Calculated properties

[HSE06] KU2Te6 (potassium uranium telluride) in Immm: maximum local spin moment = 2.048 μB
[optB88-vdW+U+SOC] PbMn2F6 (lead manganese fluoride) in P-31m, ferromagnetic (11-20) planes stacked antiferromagnetically: maximum local spin moment = 4.701 μB, highest atom-resolved orbital moment m_L in absolute value = 0.002 μB
[HSE06] SrCoGaO6 (strontium cobalt gallium oxide) in P-31c: maximum local spin moment = 0.882 μB
[HSE12s] Pb2FeTaO6 (lead iron tantalum oxide) in Pmm2 (remark: not the ground state): maximum local spin moment = 4.328 μB [lab value: Pb2FeTaO6 (alloy, R3m): ordered moment = 3.08 μB (for Fe, 10 K, neutron powder diffraction)]
[rev-vdW-DF2] Mn2GeBr6 in P-31m, ordered P-31m structure with 67% unlike-atom pairs: maximum local spin moment = 4.389 μB
[PBEsol+SOC] CrNi in Pm-3m: maximum local spin moment = 2.397 μB, highest atom-resolved orbital moment m_L in absolute value = 0.009 μB
[HSE06+D3] beta-O, +2% (0001) biaxial strain: maximum local spin moment = 0.831 μB, strain energy = -0.947 meV per atom, avg. in-plane stress (+ = tension) = 0.139 GPa
[LC-ωPBE] PrSeCl in P4/nmm: maximum local spin moment = 1.889 μB
[LDA] MgCoCl3I in P1: maximum local spin moment = 2.426 μB
[HISS] CrGa in Fd-3m: maximum local spin moment = 4.094 μB
[HSE06] Ba2NiP2 (barium nickel phosphide) in I4/mmm, 1 GPa: maximum local spin moment = 1.185 μB
[HSE06] CsNpCuS3 (cesium neptunium copper sulfide) in Cmcm, under uniaxial strain of +2% in the [010] direction: maximum local spin moment = 2.897 μB
[HSE06] MnSb2O6 in P4_2/mnm (remark: not the ground state): maximum local spin moment = 4.560 μB [lab value: MnSb2O6 (P321): ordered moment = 4.6 μB (for Mn, at 2.6 K, by neutron diffraction, on a powder)]
[r2SCAN] NaNiTl2F6 (sodium nickel thallium fluoride) in I4/mmm, at the lattice parameters of NaPdTl2F6: maximum local spin moment = 0.882 μB
[SOGGA11] Zr2FeIn3 intermetallic in P6_3/mmc, at the lattice parameters of Zr2FeAl3 (remark: doubtful): maximum local spin moment = 0.426 μB
[N12-SX] Cs3NiO2 (cesium nickel oxide) in P4_2/mnm: maximum local spin moment = 0.866 μB